WSnS₄ (space group P-6m2, hexagonal) by DFT (LDA) => volume 18.9 Å^3/atom
HfZrWSe6 (space group P3m1) by revPBE => electronic density of states near the Fermi level (within about 0.2 eV) 0.254 states/eV per atom
AlGaAg₂O₄ (space group P-3m1, trigonal) by MACE-MPA-0 (machine-learned potential) => lowest zone-center optical phonon frequency (negative if imaginary) 54.04 cm^-1
half-Heusler NiZrGe (space group F-43m, cubic) by DFT-PBE => m_h* (harmonic average over directions) 0.597 m₀, G_VRH 79.26 GPa, Young's modulus E in the Hill approximation 199.5 GPa, elastic stiffness constant C11 242.5 GPa, elastic stiffness constant C12 85.25 GPa
cadmium orthosilicate (space group I4/mmm, tetragonal) by DFT-PBE => ρ 6.921 g cm⁻³, average nearest-neighbor distance ⟨d_NN⟩ 1.954 angstrom, cell parameter a 3.559 angstrom, lattice constant c 12.01 angstrom, mean first-shell distance at the Cd site 2.306 angstrom
Sn₂CdCa (space group P4/mmm, tetragonal), +1.2% biaxial strain parallel to (001) by RPBE => computed band-gap energy 0.00 eV
SrCaTi2O6 (space group Fm-3m) by DFT-r2SCAN (remark: doubtful: it includes the strain energy of another functional's geometry) => E_f -3.46 eV atom⁻¹
PtCuAl4 (space group P4/mmm) by DFT-PBE => lowest zone-center optical phonon frequency (negative if imaginary) 72.32 cm^-1
Ti₂NbHf₃C₆ (space group C2/m, monoclinic), biaxially strained by +1% in the (001) plane, cell otherwise fixed by PET-MAD-S 1.6 (machine-learned potential) => energy relative to the unstrained structure 4.052 meV atom⁻¹, direction-averaged in-plane stress σ_ip (positive for tension) 5.554 GPa
Ni₂MnSi (space group Fm-3m, cubic) by DFT-PBEsol => lowest zone-center optical phonon frequency (negative if imaginary) 146.0 cm^-1
AlGaO₃ (space group R3, rhombohedral) by GLLB-SC => computed band-gap energy 6.22 eV; vs lab value: AlGaO3 (alloy, R-3c): band gap 6.45 eV (film, XPS energy-loss onset)
MoW₂VSe₈ (space group P-6m2, hexagonal) by PBE+D3(BJ) => ρ 8.061 g cm⁻³, average nearest-neighbor distance ⟨d_NN⟩ 2.520 angstrom, cell parameter a 3.283 angstrom, lattice constant c 25.31 angstrom, average distance from the V site to its 6 nearest neighbors 2.478 angstrom